PET-OMat-S (machine-learned potential) gives In6NP2As3 (P3m1) an average volume per atom of 26.2 Å³/atom.
SevenNet-l3i5 (machine-learned potential) gives cuprite-type Ag₂O an average volume per atom of 18.9 Å³/atom. When it is measured, the volume is 17.98 Å³/atom (diffraction).
PET-OMat-S (machine-learned potential) predicts that Ag₃CuIn₄ (Pmm2, #25) (biaxially strained by -0.75% in the (001) plane) has an average volume per atom of 20.7 Å³/atom.
r²SCAN predicts that Co₃NiSi₈ (C2/m, #12) (biaxially strained by +3% in the (100) plane, cell otherwise fixed) has an electronic DOS in a window of about ±0.4 eV centered on the Fermi energy of 0.273 states/eV per atom, a strain energy of 30.51 meV/atom and an average in-plane stress (tensile positive) of 12.04 GPa.